Calculated properties

According to r2SCAN+rVV10, CdO4Sn3 (Amm2, orthorhombic) has a formation enthalpy of -1.32 eV atom⁻¹.
At the DFT (PBEsol) level, N5Sn4 (C2/m, monoclinic) shows an average volume per atom of 13.7 A^3/atom.
At the DFT (PBEsol) level, Al4CuIr5 (P4/mmm, tetragonal) (-1% (001) biaxial strain) shows an average volume per atom of 13.1 A^3/atom.
At the DFT (PBEsol) level, GaSn2Ti3Zr3 (P-62m, hexagonal) shows a wavenumber of the lowest-lying optical phonon at the Brillouin zone centre (negative if imaginary) of 106.4 cm^-1.
At the PET-OMAD-S (machine-learned potential) level, Al3B5Sb5As3 (P3m1) shows an average volume per atom of 19.7 A^3/atom.
At the DFT (PBEsol) level, Tl2YBiS4 (P2/m) shows a CBM effective mass of 0.23 m_e.
At the DFT (PBEsol) level, Sr2HfPbSe6 (P4mm) shows an average volume per atom of 29.9 A^3/atom.
According to DFT (PBEsol), Al2FeMnPd2Ti2 (P-4m2, tetragonal) has a magnetic moment per atom of 0.10 Bohr magnetons per atom.
According to PET-OMAD-S+D3(BJ) (machine-learned potential), BiKSr (P4/nmm, tetragonal) has a G_Hill of 7.18 GPa, a VRH-averaged elastic modulus E of 18.68 GPa, a c11 of 27.34 GPa, a c12 of 3.93 GPa, a c13 of 12.72 GPa and a c33 of 31.41 GPa.
According to OFR2, Cu3PSe4 (Pmn2_1, orthorhombic) has an average volume per atom of 20.1 A^3/atom. As measured, it has a volume of 20.39 Å³/atom (diffraction).
At the HSE06 hybrid DFT level, S2SnSr (Pmc2_1, orthorhombic) (remark: doubtful: it includes the strain energy of another functional's geometry) shows an energy relative to the Amm2 phase of -24.52 meV atom⁻¹.
At the vdW-DF3-opt2 level, Ag3Hg (Pm-3m, cubic) (remark: without LO-TO splitting) shows a top zone-centre optical mode of 147 cm^-1.
At the SCAN level, CrNTi (P4/nmm, tetragonal) (remark: doubtful: it includes the strain energy of another functional's geometry) shows a formation enthalpy of -1.29 eV atom⁻¹.
According to r2SCAN meta-GGA, As4W3 (I4/mmm, tetragonal) (cell parameters taken from W3Si4) has an average nearest-neighbor distance ⟨d_NN⟩ of 2.519 Å and a d_avg (As site to first-shell neighbours) of 2.730 Å.
At the TPSS level, AlHfTa (P6_3/mmc, hexagonal) shows a N(E) within ~0.2 eV of E_F of 0.370 states/eV per atom.
According to WC, BaFScTe2 (P4/mmm, tetragonal) has a formation enthalpy of -2.23 eV atom⁻¹.